When Ru2PtNi (P4mm) ((001) in-plane biaxial strain of -1.2%) is calculated with PBEsol, the volume per atom is 13 Å^3/atom.

When WSi2 (Fm-3m) is calculated with PET-OMAD-S (machine-learned potential), the volume per atom is 16 Å^3/atom. Experiment gives WSi2 (I4/mmm) a volume of 13.48 Å³/atom (diffraction).

We ran PBE on Fe5NiTe6 (P-3m1) and found that its volume per atom is 19 Å^3/atom.

When anatase TiO2 (I41/amd) is calculated with GFN1-xTB (tight binding), the volume per atom is 10 Å^3/atom. Measurements on TiO2 (I41/amd) find a volume of 11.37 Å³/atom (298 K, diffraction).